{"compound": "CoPdZrSi2", "space_group": "F222", "system": "F222-ordered", "method": "HSE06 hybrid DFT", "computed band gap [eV]": 0.00}
{"compound": "C15 LaIr2", "method": "r²SCAN+SOC", "computed band gap [eV]": 0.00, "measured": "band gap 0 eV (a metal, no gap)"}
{"compound": "CaPb2S3", "space_group": "P-3m1", "method": "HISS", "computed band gap [eV]": 1.89}
{"compound": "NaLi2Rh3Se6", "space_group": "R-3", "system": "on the lattice of NaLi2Rh3S6", "method": "SCAN0", "computed band gap [eV]": 2.22}
{"compound": "C7H4NiO2S7", "space_group": "C2/c", "method": "rVV10", "computed band gap [eV]": 0.58}
{"compound": "La4Zn3", "space_group": "R-3", "method": "optB88-vdW", "computed band gap [eV]": 0.00}
{"compound": "CsGeF3", "space_group": "R3c", "method": "HSE06@PBE", "computed band gap [eV]": 5.42}
{"compound": "Rb2CrCl2Br2", "space_group": "I4/mmm", "system": "spins alternating (001) planes", "method": "HSE06 hybrid DFT", "computed band gap [eV]": 0.00}
{"compound": "Sr4PdCuZn2", "space_group": "P-6", "method": "DFT (PBEsol)", "computed band gap [eV]": 0.00}
{"compound": "Y2Ni3ZnGe4", "space_group": "P-4m2", "system": "8 GPa", "method": "r2SCAN meta-GGA", "computed band gap [eV]": 0.00}
{"compound": "Mg4ZnSe5", "space_group": "R-3m", "method": "WC", "computed band gap [eV]": 0.91}
{"compound": "Bi4SiSe8", "space_group": "F-43m", "method": "MS2", "computed band gap [eV]": 1.06}
{"compound": "V2B", "space_group": "I4/mcm", "system": "5 GPa", "method": "WC", "computed band gap [eV]": 0.00}
{"compound": "Mg2SnO4", "space_group": "P-3m1", "method": "HSE06 hybrid DFT", "computed band gap [eV]": 3.65}
{"compound": "Cr3Si-type Nb3Rh", "method": "BLYP", "computed band gap [eV]": 0.00, "measured": "band gap 0 eV (a metal, no gap)"}
{"compound": "Al2S3", "space_group": "Imm2", "method": "HSE06 hybrid DFT", "computed band gap [eV]": 3.09, "measured": "Al2S3 (wurtzite): band gap 4.1 eV (298 K)"}